rhombohedral RuCo2TiSi4 (R-3m, #166) by PBE -> E_f -0.49 eV per atom
trigonal Mo2SSe3 (P-3m1, #164), ordered P-3m1 structure with 5% unlike-atom pairs by PBE+D3(BJ) -> E_f -0.75 eV per atom
TiNbC2 (P4/mmm) by r²SCAN -> E_f -0.90 eV per atom
trigonal Ba3ZrNb2O9 (P-3m1, #164) by r²SCAN -> E_f -3.27 eV per atom
cubic Mn3InN (Pm-3m, #221) by PET-OMat-S (machine-learned potential) -> E_f -0.20 eV per atom
orthorhombic ZrW3Si4 (Cmc2_1, #36) by MACE-MPA-0 (machine-learned potential) -> E_f -0.15 eV per atom
zinc blende cadmium telluride (F-43m, #216) by PBE -> E_f -0.46 eV per atom [experiment: formation enthalpy = -102 kJ/mol (293 K)]
monoclinic HfTiGe2Si2 (C2, #5) by MACE-MPA-0 (machine-learned potential) -> E_f -0.43 eV per atom
SiS2 (P42/mnm) by LDA -> E_f -0.59 eV per atom [experiment: SiS2 (Ibam): formation enthalpy = -250 kJ/mol (298 K, thermochemical tables)]
Ga8Se7S (P3m1) by PET-MAD-S 1.6+D3(BJ) (machine-learned potential) -> E_f -0.70 eV per atom
tetragonal Pb3ZrTi2O9 (P4/mmm, #123) by WC (remark: doubtful: it includes the strain energy of another functional's geometry) -> E_f -2.40 eV per atom
4H-zinc selenide by r²SCAN+rVV10 (remark: doubtful: it includes the strain energy of another functional's geometry) -> E_f -0.82 eV per atom [experiment: ZnSe (F-43m): formation enthalpy = -163 kJ/mol (298 K)]
trigonal ZrMoCN (P3m1, #156) by LDA -> E_f -0.93 eV per atom
AgTaS3 (R3c) by vdW-DF-cx -> E_f -0.79 eV per atom
hexagonal ZrZnP (P-62m, #189) by revTPSS (remark: doubtful: it includes the strain energy of another functional's geometry) -> E_f -0.70 eV per atom
CoAs (P63/mmc) by PBEsol -> E_f -0.34 eV per atom [experiment: CoAs (Pnma): formation enthalpy = -40.6 kJ/mol (298.15 K)]
hexagonal SrAu5 (P6/mmm, #191) by r²SCAN+D3(BJ) -> E_f -0.47 eV per atom
monoclinic LiPtCoF6 (Cc, #9) by PBE+U -> E_f -2.14 eV per atom
tetragonal SnCuO2 (P4mm, #99) by MACE-MPA-0 (machine-learned potential) (remark: doubtful: it includes the strain energy of another functional's geometry) -> E_f -0.95 eV per atom
tetragonal AgAuCu2In8 (P422, #89) by LDA (remark: doubtful: it includes the strain energy of another functional's geometry) -> E_f -0.07 eV per atom
TaSbO5 (Amm2) by PBEsol -> E_f -2.05 eV per atom
cubic Ga4AsP3 (P-43m, #215) by PET-MAD-S 1.6 (machine-learned potential) -> E_f -0.49 eV per atom
tetragonal PZT 50/50 (P4/mmm, #123) by WC (remark: doubtful: it includes the strain energy of another functional's geometry) -> E_f -2.40 eV per atom
LaYAl2S6 (R32) by PBEsol -> E_f -1.55 eV per atom
tetragonal HgPbF6 (P4/mmm, #123) by r²SCAN (remark: doubtful: it includes the strain energy of another functional's geometry) -> E_f -1.79 eV per atom
WMo5 (P2/m) by PBEsol -> E_f 0.00 eV per atom
tetragonal Hg4S3Te (I-42m, #121), ordered variant in Fmm2 by PBEsol -> E_f -0.15 eV per atom
trigonal VTa (P-3m1, #164) by PBE -> E_f 0.35 eV per atom
Sr3ZnPtO6 (R-3c) by PBE -> E_f -2.03 eV per atom
tetragonal copper indium diselenide (I4_1/amd, #141) by PBEsol -> E_f -0.25 eV per atom [experiment: CuInSe2 (I-42d): formation enthalpy = -200 kJ/mol]
TaAsO (P21/c) by MACE-MPA-0 (machine-learned potential) -> E_f -1.35 eV per atom
Ca5Ga2As6 (Pbam) by PET-OMAD-S (machine-learned potential) -> E_f -0.97 eV per atom